Computed values

crystal & space group & case & method & remark & magnetic moment [μB/atom] & experimental value \\
\hline
VAs$_{3}$O$_{9}$ & Cc & - & r2SCAN & - & 0.00 & - \\
Mn3PO7 & R3m & - & AM05 & - & 1.09 & - \\
VWO$_{5}$ & I4mm & - & r2SCAN & doubtful & 0.14 & - \\
MnFePd$_{3}$Ni$_{3}$ & P-4m2 & +1% uniaxial deformation along [110] & PBEsol & - & 1.21 & - \\
ScMn$_{2}$Sb$_{2}$ & P-3m1 & under biaxial strain of +1.2% in the (0001) plane & PBEsol & - & 0.00 & - \\
As1 Br1 Fe2 & P$\bar{6}$m2 & spins ferromagnetic & PBEsol & - & 0.95 & - \\
Pt$_{4}$CoAl$_{3}$ & P3m1 & - & PBEsol & - & 0.14 & - \\
copper(II) orthovanadate (Cu$_{3}$V$_{2}$O$_{8}$) & P-1 & - & r2SCAN & - & 0.00 & - \\
Ni & Fd-3m & - & PBE & doubtful & 0.58 & Ni (Fm-3m): saturation moment per atom 0.6 μB (bulk) \\
manganese(II) sulfide (MnS) & P6$_{3}$/mmc & pressure: 10 GPa & r2SCAN & - & 0.00 & - \\
alpha-cobalt & P6$_{3}$/mmc & +1.6% (0001) biaxial strain, out-of-plane dimension fixed & PBEsol & - & 1.62 & unstrained Co (P63/mmc): saturation moment per atom 1.71 μB \\
Cs4CdNi3F12 & R-3m & - & rSCAN & - & 0.30 & - \\
HfZrV$_{2}$S$_{8}$ & P2/m & applied [010]–[100] shear of +4.5% & TPSS & - & 0.17 & - \\
Nb$_{3}$VO$_{8}$ & Cmmm & - & vdW-DF & not the ground state & 0.27 & - \\
KGdSn2O6 & P4/mmm & - & PBE & - & 0.70 & - \\
CrPS3 & C2/m & - & LDA & - & 0.58 & - \\
FeNiB & Fmmm & under biaxial strain of -1% in the (010) plane & WC & - & 0.60 & - \\
cerium monoxide (CeO) & R3m & - & PBE & not the ground state & 0.14 & - \\
Mn$_{4}$FeGe$_{3}$ & P-31m & - & PBE & - & 1.63 & Mn0.8Fe0.2Ge0.6 (alloy, P63/mcm): saturation moment per atom 1.312 μB (Sucksmith balance) \\
NbMnSi & P-62m & - & PBEsol & - & 0.21 & - \\
Ba2Y2Mn4O11 & Cmmm & - & PBE+U & - & 0.84 & - \\
RuCoPtAg & Pmmm & pressure: 4.5 GPa & r2SCAN & - & 1.14 & - \\
Na2CoSnO4 & C2/m & +2% biaxial strain in the (001) plane & HSE06 & - & 0.38 & - \\
Ag3Co & Imm2 & - & LDA & - & 0.39 & - \\